Calculations on Mg2Zn2STe3 (space group Pmm2) (+1% uniaxial strain along [100]) with DFT-PBEsol yield a lowest optical phonon at the zone centre (negative if imaginary) of 44.54 cm⁻¹.
Calculations on ordered Cd0.5Hg0.5Te (space group Pmn2_1, no. 31) with DFT-PBEsol yield a lowest optical phonon at the zone centre (negative if imaginary) of 21.59 cm⁻¹, a mean lattice thermal conductivity at 300 K of 1.728 W/(m K) and a mean lattice thermal conductivity at 300 K with a single isotope of each element of 1.736 W/(m K).
With EAM (force field), we obtain for Cu8Ag (space group I4/mmm, no. 139) a lowest optical phonon at the zone centre (negative if imaginary) of 99.56 cm⁻¹.
Calculations on VTa4TiC6 (space group P-3m1) with DFT-PBEsol yield a lowest optical phonon at the zone centre (negative if imaginary) of 77.76 cm⁻¹.
Calculations on LaCu2Ga3 (space group P6/mmm) (+1.6% biaxial strain in the (10-10) plane, other dimensions held) with PET-OMat-S (machine-learned potential) yield a lowest optical phonon at the zone centre (negative if imaginary) of 65.96 cm⁻¹.
Calculations on MnPd2Ga (space group Fm-3m, no. 225) with DFT-r2SCAN yield a lowest optical phonon at the zone centre (negative if imaginary) of 120.2 cm⁻¹.
Calculations on V3Pd2 (space group I4/mmm) (on the lattice of V3Au2) with DFT-HSE06 yield a lowest optical phonon at the zone centre (negative if imaginary) of 60.90 cm⁻¹.
With PET-MAD-S 1.6 (machine-learned potential), we obtain for Au2Mg3 (space group R-3m) a lowest optical phonon at the zone centre (negative if imaginary) of 40.19 cm⁻¹.
With DFT-HSE06, we obtain for FeAlGe (space group P4/nmm) (+2.25% shear strain between [110] and [001]) a lowest optical phonon at the zone centre (negative if imaginary) of 152.5 cm⁻¹.
With DFT-HSE06, we obtain for TaMoGe2Si2 (space group Amm2, no. 38) a lowest optical phonon at the zone centre (negative if imaginary) of 138.4 cm⁻¹.
With AM05, we obtain for Ba2AuAs (space group R-3m, no. 166) a lowest optical phonon at the zone centre (negative if imaginary) of 62.67 cm⁻¹.
With DFT-r2SCAN, we obtain for CaCoMnGe2 (space group I-4m2, no. 119) (biaxially strained by +1% in the (001) plane) a lowest optical phonon at the zone centre (negative if imaginary) of -308.8 cm⁻¹.
With DFT-r2SCAN, we obtain for CdLu2SiO6 (space group R-3, no. 148) a lowest optical phonon at the zone centre (negative if imaginary) of 109.8 cm⁻¹, a mean electronic relative permittivity of 4.032, a long-wavelength refractive index (mean over directions) of 2.008 and a birefringence (extraordinary less ordinary index) of -0.099.
Calculations on wurtzite CdS (uniaxially strained by -1% along [11-20]) with DFT-r2SCAN yield a lowest optical phonon at the zone centre (negative if imaginary) of 41.20 cm⁻¹, a mean lattice thermal conductivity at 300 K of 14.06 W/(m K), a lattice thermal conductivity across the c axis at 300 K of 13.87 W/(m K), a lattice thermal conductivity along the c axis at 300 K of 14.45 W/(m K) and a mean lattice thermal conductivity at 300 K with a single isotope of each element of 14.80 W/(m K). Experiment gives unstrained CdS (P63mc) a thermal conductivity of 20 W/(m K) (283 K, handbook value) and a thermal conductivity of 20 W/(m K) (along c, 300 K). Experiment gives unstrained CdS (greenockite, P63mc) a thermal conductivity of 14 W/(m K) (in the basal plane).
With optPBE-vdW, we obtain for L21 TiRu2Sn a lowest optical phonon at the zone centre (negative if imaginary) of 200.0 cm⁻¹.
With PBE0, we obtain for BaSrHgP2 (space group Cmc2_1, no. 36) a lowest optical phonon at the zone centre (negative if imaginary) of 50.26 cm⁻¹.
Calculations on Ta3Hg (space group Pm-3n, no. 223) with DFT-PBEsol yield a lowest optical phonon at the zone centre (negative if imaginary) of 63.72 cm⁻¹.
With optB88-vdW, we obtain for 1T-HfSe2 (space group P-3m1) (at 1 GPa) a lowest optical phonon at the zone centre (negative if imaginary) of 99.12 cm⁻¹.
Calculations on PtNi3 (space group R-3m) (+4.5% shear strain between [1-100] and [0001]) with DFT-r2SCAN yield a lowest optical phonon at the zone centre (negative if imaginary) of 73.92 cm⁻¹.
Calculations on ScInBiO2 (space group I4mm, no. 107) with DFT-HSE06 yield a lowest optical phonon at the zone centre (negative if imaginary) of -35.11 cm⁻¹.
Calculations on HRhO2 (space group Pmn2_1, no. 31) with r2SCAN+D3(BJ) yield a lowest optical phonon at the zone centre (negative if imaginary) of 164.7 cm⁻¹.
With MACE-MPA-0 (machine-learned potential), we obtain for Sb2O2Se (space group I4/mmm, no. 139) a lowest optical phonon at the zone centre (negative if imaginary) of -90.32 cm⁻¹.
With PET-OMat-S (machine-learned potential), we obtain for Ti2ZrNi (space group P4/mmm) a lowest optical phonon at the zone centre (negative if imaginary) of 126.8 cm⁻¹.
Calculations on La4Rh4PbSi3 (space group I4mm) (on the lattice of Y4Rh4PbSi3) with DFT-r2SCAN yield a lowest optical phonon at the zone centre (negative if imaginary) of 72.46 cm⁻¹.
With DFT-PBEsol, we obtain for ordered MgS0.2Se0.2Te0.6 (space group R3m, no. 160) (uniaxially strained by +1.6% along [0001]) a lowest optical phonon at the zone centre (negative if imaginary) of 25.99 cm⁻¹, a mean electronic relative permittivity of 5.285, a long-wavelength refractive index (mean over directions) of 2.299 and a birefringence (extraordinary less ordinary index) of -0.005.
With PET-OMAD-S (machine-learned potential), we obtain for Sr2MgAlIn2 (space group Cm) (+1.5% uniaxial strain along [010]) a lowest optical phonon at the zone centre (negative if imaginary) of 78.51 cm⁻¹.
Calculations on Ti4Ta4SiGe3 (space group Amm2) (+2.4% biaxial strain in the (100) plane) with MACE-MPA-0 (machine-learned potential) yield a lowest optical phonon at the zone centre (negative if imaginary) of -51.29 cm⁻¹.
Calculations on CaZnAgIn (space group F-43m, no. 216) with DFT-PBEsol yield a lowest optical phonon at the zone centre (negative if imaginary) of 89.97 cm⁻¹.
Calculations on Al2SiS (space group I-42d, no. 122) with DFT-PBEsol yield a lowest optical phonon at the zone centre (negative if imaginary) of 108.4 cm⁻¹, a mean lattice thermal conductivity at 300 K of 21.11 W/(m K), a lattice thermal conductivity across the c axis at 300 K of 21.53 W/(m K), a lattice thermal conductivity along the c axis at 300 K of 20.29 W/(m K), a mean lattice thermal conductivity at 300 K with a single isotope of each element of 21.25 W/(m K) and a mean electronic relative permittivity of 10.31.
With PET-OMat-S+D3(BJ) (machine-learned potential), we obtain for SiF4 (space group I-43m, no. 217) (6 GPa) a lowest optical phonon at the zone centre (negative if imaginary) of 202.3 cm⁻¹.
Calculations on ordered Hg0.25Cd0.75Se0.25Te0.75 (space group P3m1, no. 156) with DFT-PBEsol yield a lowest optical phonon at the zone centre (negative if imaginary) of 19.96 cm⁻¹, a mean lattice thermal conductivity at 300 K of 1.885 W/(m K), a lattice thermal conductivity across the c axis at 300 K of 2.012 W/(m K), a lattice thermal conductivity along the c axis at 300 K of 1.633 W/(m K) and a mean lattice thermal conductivity at 300 K with a single isotope of each element of 1.898 W/(m K).
Calculations on CdAt2 (space group R-3m, no. 166) (2 GPa) with HSE06+D3 yield a lowest optical phonon at the zone centre (negative if imaginary) of 42.42 cm⁻¹.